Calculated properties

NdOI [P4/nmm] | PBE+D3 | largest spin moment on one atom: 3.276 μB
BaLa2ZrO6 [P21/c] | MACE-MPA-0 (machine-learned potential) | shear modulus (Hill average): 39.12 GPa | Young's modulus (Hill average): 102.0 GPa | Poisson's ratio (Hill average): 0.304 | longitudinal speed of sound in a polycrystal: 4.920 km/s | transverse speed of sound in a polycrystal: 2.613 km/s | elastic Debye temperature: 335.1 K
BaCd₂P₂ [P3̄m1], S_{P} center, 1 out of 12 | PBE | lattice constant a: 4.489 Å | lattice constant c: 7.554 Å | mean distance from the doped site to its 4 nearest neighbours: 2.858 Å | change in volume per atom: 0.897 %
CuAu-ordered AlInAs2 [P-4m2] | PET-MAD-S 1.6 (machine-learned potential) | shear modulus (Hill average): 31.08 GPa | Young's modulus (Hill average): 80.01 GPa | energy of mixing from InAs and AlAs in the F-43m structure: 14.49 meV/atom | Poisson's ratio (Hill average): 0.287 | longitudinal speed of sound in a polycrystal: 4.683 km/s | transverse speed of sound in a polycrystal: 2.559 km/s
beta-SiC(110) surface, H-passivated thin film, t = 4.6 Å | vdW-DF (remark: doubtful: it includes the strain energy of another functional's geometry) | surface energy relative to the bulk and H2 molecules: -0.056 J/m²
Ba₂OS(112̄0) surface [P3m1], 9.2-Å-thick slab | PBE | computed band gap: 2.14 eV
TaNb [Cmmm], (010) surface, 4.6 Å film | PBEsol | surface energy: 2.47 J/m²
Au3Ag3Sn2 [P-6m2], Bi substituting for Sn (site 1 of 2), 25% Bi | r2SCAN (remark: doubtful) | density of states within about 0.4 eV of the Fermi level: 0.260 states/eV per atom
ordered GaSe₀.₅S₀.₅ [P6̄m2] | PBE0 | computed widest gap near the Fermi level: 2.820 eV | computed gap between filled and empty levels: 2.820 eV
IrTe2 [Pa-3], (001) surface, 6.5 Å film | PBE | surface energy: 0.48 J/m²
Ag₂CuIn(112̄0) surface [P3m1], 7.4-Å-thick slab | PBE (remark: doubtful: it includes the strain energy of another functional's geometry) | surface energy: 0.47 J/m²
romarchite (SnO), 2D sheet, 3-layer | PBE+D3(BJ) | cleavage energy: 0.57 J/m²
LaRh₂B₂C(100) surface [I4/mmm], 5.8-Å-thick slab | PBEsol | work function: 4.02 eV
rutile RuO₂ | PBE | density of states within about 0.4 eV of the Fermi level: 0.632 states/eV per atom
AuIn₂ [Fm3̄m], Ag_{Au} center, 25% Ag substitution | PBE | density of states within about 0.4 eV of the Fermi level: 0.373 states/eV per atom
VRuCoNiSi8 [Cm] | AM05 | density of states within about 0.4 eV of the Fermi level: 0.369 states/eV per atom
SrTaNO₂ [C2/m], neutral V_{O} center (site 4 of 4), 40 atoms per supercell, pure elements as reference | r2SCAN (remark: doubtful: it includes the strain energy of another functional's geometry) | formation energy: 6.31 eV
orthorhombic tridymite (SiO₂) [C222₁], (110) slab, 13.2-Å-thick slab | PBEsol | electron affinity: 4.92 eV [experimental value: SiO2 (phase not stated): electron affinity = 0.9 eV]
FeNi2 [P2/m], (001) surface, 12.1 Å film | optB88-vdW (remark: doubtful: it includes the strain energy of another functional's geometry) | surface energy: 2.59 J/m²
CuAlCl₄ [P4̄2c] | LDA | computed widest gap near the Fermi level: 2.429 eV | computed gap between filled and empty levels: 2.429 eV [experimental value: optical gap = 4.39 eV (powder, diffuse reflectance)]
MoCo₂B₄(001) surface [Immm], 18.6-Å-thick slab | PBE | computed band gap: 0.00 eV
HfZrSi₂O₈ [I4̄m2] | HSE06 | computed band gap: 6.49 eV
D0a MoNi₃(100) surface, 8.4-Å-thick slab | PBEsol | density of states within about 0.2 eV of the Fermi level: 0.902 states/eV per atom
Zn3GaBN4 [Cc] | PBE+D3(BJ) | mean electron effective mass: 0.23 electron masses
InH₂F [P4/mmm], Ga_{In} center, 1 out of 8 | optB88-vdW | density of states within about 0.4 eV of the Fermi level: 0.054 states/eV per atom
ordered Sn₁.₅Ge₁.₅N₄ [Pm] | PBEsol | lattice constant a: 8.273 Å | lattice constant b: 3.243 Å | lattice constant c: 8.451 Å
MnNiP [P6̄2m] | AM05 | density of states within about 0.4 eV of the Fermi level: 0.661 states/eV per atom | largest spin moment on one atom: 2.244 μB
Mg3La [Fm-3m], (110) surface, 5.3 Å film | r2SCAN (remark: doubtful: it includes the strain energy of another functional's geometry) | surface energy: 0.85 J/m²
WPtPd [Imm2], ε_biaxial = -1.2%, strain plane (001) in the ordered-cell basis | BLYP | density of states within about 0.4 eV of the Fermi level: 0.530 states/eV per atom
ZrTiPt₂Si₄ [Pm] | r2SCAN | formation energy: -0.54 eV per atom
tetragonal YC₂ [I4/mmm], neutral V_{Y} center, periodic cell with 24 atoms | LDA | density of states within about 0.4 eV of the Fermi level: 0.215 states/eV per atom
ordered Ge₁.₅Si₁.₅N₄ [R3̄m], neutral V_{Ge} center (6-fold site), 28 atoms per supercell, pure elements as reference | PBE | formation energy: 6.95 eV